Simulation summary

YSc2AlN4 [C2] by PBEsol -> mean atomic volume 11.4 Å³/atom
InAlP2 [P-4m2], +1% biaxial strain in the (001) plane by PBE -> strain energy 1.478 meV per atom, average of the two in-plane principal stresses (tension taken as positive) 1.017 GPa
wurtzite zinc(II) selenide [#186], -0.75% (0001) biaxial strain by PBE -> strain energy 0.855 meV per atom, average of the two in-plane principal stresses (tension taken as positive) -0.720 GPa
In2Al3As4Sb [R3m] by PET-OMat-S+D3(BJ) (machine-learned potential) -> compression modulus 60 GPa
Al2PAs [#160] by r2SCAN -> formation energy from the elements -0.69 eV atom⁻¹
Al2NP [#160], +1.5% (0001) biaxial strain by CHGNet 0.3.0 (machine-learned potential) (remark: doubtful: it relaxed to a cell whose proportions differ from the given one's by over 8%) -> lowest q = 0 optical phonon frequency ν_opt (minus sign if imaginary) 109.6 1/cm
NaCuO [#139], -3.6% (001) biaxial strain by RPBE -> mean atomic volume 15.8 Å³/atom; vs lab value: unstrained NaCuO (I4/mmm): volume = 15.27 Å³/atom (diffraction)
AgCd2CCl [Pmm2], P4mm order by PET-OMAD-S (machine-learned potential) -> mean atomic volume 17.7 Å³/atom